Computed values

## trigonal CdI (space group #164), compare: mixture
PBEsol results
volume calculated with the PBEsol functional: 37.12 Å³ per atom
PBEsol formation energy: -0.367 eV per atom

## Si17O6N14 (space group P21), compare: mixture
PBEsol results
volume calculated with the PBEsol functional: 12.62 Å³ per atom
PBEsol formation energy: -1.490 eV per atom

## tetragonal Ta3Ru8Sn5 (space group #123), compare: mixture
PBEsol results
volume calculated with the PBEsol functional: 15.95 Å³ per atom
PBEsol formation energy: -0.233 eV per atom

## L21 Co2HfSi, compare: mixture
PBEsol results
volume calculated with the PBEsol functional: 12.75 Å³ per atom
PBEsol formation energy: -0.610 eV per atom
maximum local magnetic moment (PBEsol): 1.00 μ_B

## NiPd3Be4 (space group P4/mmm), compare: mixture
PBEsol results
volume calculated with the PBEsol functional: 10.38 Å³ per atom
PBEsol formation energy: -0.580 eV per atom

## tetragonal Ba2La5As4S3 (space group #139), compare: mixture
PBEsol results
volume calculated with the PBEsol functional: 28.75 Å³ per atom
PBEsol formation energy: -1.794 eV per atom

## rhombohedral Ca3Ir2 (space group #148), compare: mixture
PBEsol results
volume calculated with the PBEsol functional: 23.68 Å³ per atom
PBEsol formation energy: -0.136 eV per atom
maximum local magnetic moment (PBEsol): 0.00 μ_B

## Pd3Pb2S2 (space group R-3m), compare: structure
PBEsol results
volume calculated with the PBEsol functional: 20.12 Å³ per atom
PBEsol formation energy: -0.442 eV per atom

## MgTa2O6 (space group P321), compare: structure
PBEsol results
volume calculated with the PBEsol functional: 11.47 Å³ per atom
PBEsol formation energy: -2.899 eV per atom
measured: MgTa2O6 (P42/mnm): volume = 11.38 Å³/atom (diffraction)

## orthorhombic KMnO4 (space group #62), compare: mixture
PBEsol results
volume calculated with the PBEsol functional: 15.82 Å³ per atom
PBEsol formation energy: -1.552 eV per atom
measured: volume = 16.20 Å³/atom (diffraction), formation enthalpy = -837 kJ/mol (298 K)

## Ca3WO6 (space group P21/c), compare: structure
PBEsol results
volume calculated with the PBEsol functional: 12.68 Å³ per atom
PBEsol formation energy: -2.893 eV per atom
measured: volume = 12.91 Å³/atom (diffraction), formation enthalpy = -2933 kJ/mol (298 K)

## Lu5W2N5 (space group I4/mmm), compare: mixture
PBEsol results
volume calculated with the PBEsol functional: 13.52 Å³ per atom
PBEsol formation energy: -1.548 eV per atom

## NaRh5P3 (space group P4/nmm), compare: mixture
PBEsol results
volume calculated with the PBEsol functional: 14.92 Å³ per atom
PBEsol formation energy: -0.753 eV per atom

## rhombohedral Mg3WO6 (space group #148), compare: mixture
PBEsol results
volume calculated with the PBEsol functional: 10.91 Å³ per atom
PBEsol formation energy: -2.574 eV per atom

## monoclinic Ta3WSe8 (space group #8), compare: mixture
PBEsol results
volume calculated with the PBEsol functional: 21.23 Å³ per atom
PBEsol formation energy: -0.776 eV per atom
maximum local magnetic moment (PBEsol): 0.11 μ_B

## monoclinic Li2GeO3 (space group #15), compare: mixture
PBEsol results
volume calculated with the PBEsol functional: 8.44 Å³ per atom
PBEsol formation energy: -2.040 eV per atom
measured: Li2GeO3 (Cmc21): volume = 10.66 Å³/atom (diffraction)